Within HSE06@PBE, the cesium lead bromide(010) surface (space group Pnma) (thickness t = 4.5 Å) is found to have a calculated band gap of 4.06 eV. Within HSE06 hybrid DFT, PbFCl-type SrFI is found to have a calculated band gap of 5.47 eV. Within vdW-DF, the ordered Hf0.2Zr0.8N(010) surface (space group Immm) (thickness t = 6.8 Å) is found to have a calculated band gap of 0.00 eV. Experiment gives Ga0.8Al0.2Sb (alloy, F-43m) a band gap of 0.94 eV (300 K, cast ingot, p-type 8.6e17 to 2.8e18 cm-3, optical). Within GGA-PBEsol, the ordered Ga0.8Al0.2Sb(11-20) surface (space group R3m) (thickness t = 4.3 Å) is found to have a calculated band gap of 1.02 eV. Measurements on Au (Fm-3m) find a band gap of 0 eV (a metal, no gap). Within revPBE+D3(BJ), hcp gold (space group P63/mmc) is found to have a calculated band gap of 0.00 eV. A (001)-oriented film of lithium iodide (roughly 15 Å in thickness, outermost Li sites occupied by Ag) was studied in WC, where its calculated band gap equals 0.85 eV. As measured, RhCuO2 (R-3m) has a band gap of 1.9 eV (3-layer polytype, powder, absorption edge in diffuse reflectance). Within HSEsol, 3R-RhCuO2 is found to have a calculated band gap of 2.16 eV. NbGaPb2O6 (space group P4/mmm) was studied in optB86b-vdW, where its calculated band gap equals 1.20 eV. When SiO2 (amorphous, fused silica) is measured, the band gap is 9.0 eV (298 K). SiO2 (space group Pna21) was studied in HSE06 hybrid DFT, where its calculated band gap equals 7.53 eV. Within r2SCAN meta-GGA, the WTaGe2Si2(100) surface (space group C2/m) (thickness t = 8.2 Å) is found to have a calculated band gap of 0.00 eV. Within HSE06@PBE, an isolated sheet of Nb2SeS3Br4 (space group Cm) (layer count 1) is found to have a calculated band gap of 2.29 eV. When Al0.5In0.5P (alloy, F-43m) is measured, the smallest direct gap is 2.69 eV (film, 5 K). InAlP2 (space group P-4m2) was studied in HSE06@PBE, where its calculated band gap equals 2.14 eV. Within r2SCAN meta-GGA, the InKS2(11-20) surface (space group R-3m) (thickness t = 5.8 Å) is found to have a calculated band gap of 2.16 eV. Within optB88-vdW, the MoTi3N2(010) surface (space group Imm2) (thickness t = 6.2 Å) is found to have a calculated band gap of 0.00 eV. Within HSE06@PBE, the (001) surface of NaMgF3 (space group Pnma) (8.0 Å film) is found to have a calculated band gap of 8.04 eV. Measurements on AlN (phase not stated) find a band gap of 6.0 eV (gate dielectric). layered hexagonal aluminum nitride was studied in PBE0@PBE, where its calculated band gap equals 5.41 eV. KPt2Se3 (space group R-3m) was studied in HSE06 hybrid DFT, where its calculated band gap equals 1.59 eV. Experimentally, WS2 (P63/mmc) has a band gap of 2.21 eV (few layers, 2 layers, 300 K, localized electric force microscopy). Within DFT-LDA, an isolated sheet of tungsten disulfide (space group P63/mmc) (N = 2 layers) is found to have a calculated band gap of 1.29 eV. Within HSE06@PBE, the ZnMg2O3(001) surface (space group Immm) (thickness t = 13.6 Å) is found to have a calculated band gap of 3.07 eV. Within GGA-PBEsol, the (11-20) surface of Ga3AlPAs3 (space group R3m) (9.9 Å film) is found to have a calculated band gap of 0.71 eV. Within HSE06 hybrid DFT, an isolated sheet of CaMg2Cl6 (space group C2/m) (layer count 1) is found to have a calculated band gap of 7.10 eV. delafossite copper indium oxide was studied in HSE06+D3(BJ), where its calculated band gap equals 1.49 eV. In experiments on bulk Ga2O3 (α, corundum, R-3c), the band gap is 5.1 eV. the alpha-gallium oxide(10-11) surface (space group R-3c) (thickness t = 8.3 Å) was studied in HSE06@PBE, where its calculated band gap equals 3.67 eV. GaYO3 (space group R3c) was studied in PBE0, where its calculated band gap equals 6.33 eV.